Simulation summary

formula, symmetry, case, functional, K_0 [GPa], measured
AlHg2Cu5, I4/mmm, -, r2SCAN meta-GGA, 123, -
Sn3Cu8, C2/m, -, SevenNet-0 (machine-learned potential), 110, -
GeGaBiSe, P3m1, -, PET-OMat-S+D3(BJ) (machine-learned potential), 32, -
CuV4Te8, F-43m, -, r2SCAN meta-GGA, 51, -
Sn2ZrO6, P-31m, -, MACE-MPA-0 (machine-learned potential), 179, -
Al6Pd2CaSr, Amm2, -, PET-OMat-S (machine-learned potential), 70, -
Zr4Se2TeS5, Cm, -, r2SCAN+rVV10, 32, -
Zr2SiC, P63/mmc, -, HSE06 hybrid DFT, 162, -
PbSi3CGe3, P3m1, -, GFN1-xTB (tight binding), 82, -
CdZn4Hf6Si, Cmmm, -, PET-MAD-S 1.6 (machine-learned potential), 112, -
Pt5NiRh4, P3m1, -, PET-OMat-S (machine-learned potential), 229, -
Cu7Ni3, Cm, -, PET-OMat-S (machine-learned potential), 162, -
Zn4CdS2Se3, I-4m2, -, PET-OMat-S (machine-learned potential), 58, -
PtCoMnHf, Pmmm, -, PET-OMat-S (machine-learned potential), 158, -
CuGe2P3, Imm2, -, PET-OMAD-S (machine-learned potential), 87, "CuGe2P3 (alloy, F-43m): bulk modulus = 86.7 GPa"
beta-tungsten, -, -, r2SCAN meta-GGA, 316, "W (bcc, Im-3m): bulk modulus = 311 GPa"
Be4RbAs3, P4/mmm, same cell size and shape as CsBe4As3, GGA-PBEsol, 40, -
MgTe2O5, C2/c, -, SevenNet-l3i5+D3(BJ) (machine-learned potential), 61, -
SnAg4, C2/m, -, HSE06 hybrid DFT, 83, -
Pd5Ru4, I4/mmm, -, GGA-PBEsol, 252, -
WNiAs2, P6_3/mmc, same cell size and shape as NiWP2, r2SCAN meta-GGA, 305, -
Pt2Ti, I4_1/amd, -, MACE-MPA-0 (machine-learned potential), 231, -
LuCaNaF6, P3, -, PET-MAD-S 1.6 (machine-learned potential), 87, -
PtCo4Nb, F-43m, -, GGA-PBEsol, 229, -
NiRaCl6, R-3m, same cell size and shape as RaPdCl6, r2SCAN meta-GGA, 19, -
AgAlTiS4, C2, -, PET-OMAD-S (machine-learned potential), 32, -
Zn2K2STeSe, Cm, -, MACE-MPA-0 (machine-learned potential), 21, -
Cu5Li4, I4/mmm, -, MACE-MPA-0 (machine-learned potential), 60, -
Fe4Ti3Mg, R-3m, -, SevenNet-0 (machine-learned potential), 150, -
Ag2Sc2Te3Se, Pc, -, PET-OMAD-S (machine-learned potential), 34, -
ScCuSeTe, R3m, -, r2SCAN meta-GGA, 55, -
NbTaInC, P-3m1, -, r2SCAN meta-GGA, 176, -